DFT results

Calculations on Ca<sub>2</sub>ZnMoO<sub>6</sub> (space group I4/m) with DFT (r2SCAN) yield a volume of 11.7 Å³/atom.
Calculations on ordered HgSe<sub>0.25</sub>Te<sub>0.75</sub> (space group P-4m2) with MACE-MPA-0 (machine-learned potential) yield a volume of 35.6 Å³/atom.
With PET-OMat-S (machine-learned potential), we obtain for GeC (germanium carbide) (space group Pmma) a volume of 12.5 Å³/atom.
Calculations on Ni<sub>6</sub>BSi<sub>2</sub> (space group P-62m) with DFT (LDA) yield a volume of 9.7 Å³/atom. Measurements on Ni6BSi2 (P-62m) find a volume of 10.38 Å³/atom (diffraction).
With SevenNet-0 (machine-learned potential), we obtain for RbF (rubidium fluoride) (space group P6<sub>3</sub>/mmc) a volume of 27.8 Å³/atom. In the lab, RbF (Fm-3m) shows a volume of 22.43 Å³/atom (diffraction).
With MACE-MPA-0 (machine-learned potential), we obtain for BiRuO<sub>3</sub> (space group R3m) a volume of 13.5 Å³/atom.
With DFT-PBE, we obtain for Hf<sub>2</sub>Ti<sub>2</sub>CN<sub>3</sub> (space group Pmm2) a volume of 11.0 Å³/atom.
With DFT (LDA), we obtain for PtPd<sub>3</sub>Ni<sub>2</sub>Si<sub>3</sub> (space group Amm2) (uniaxial strain ε = +1% along [100]) a volume of 12.7 Å³/atom.
With DFT-PBEsol, we obtain for Ni3Sn2Sb2 (space group Cm) (-1.5% biaxial strain in the (001) plane) a volume of 17.5 Å³/atom.
Calculations on AcH2 (space group Fm-3m) (-0.75% uniaxial strain along [111]) with DFT-PBEsol yield a volume of 16.5 Å³/atom.
With DFT-PBEsol, we obtain for ThCr2Si2-type BaNi<sub>2</sub>As<sub>2</sub> (16 GPa) a volume of 16.3 Å³/atom.
Calculations on vacancy-ordered double perovskite cesium hexabromostannate with MACE-MPA-0 (machine-learned potential) yield a volume of 39.5 Å³/atom.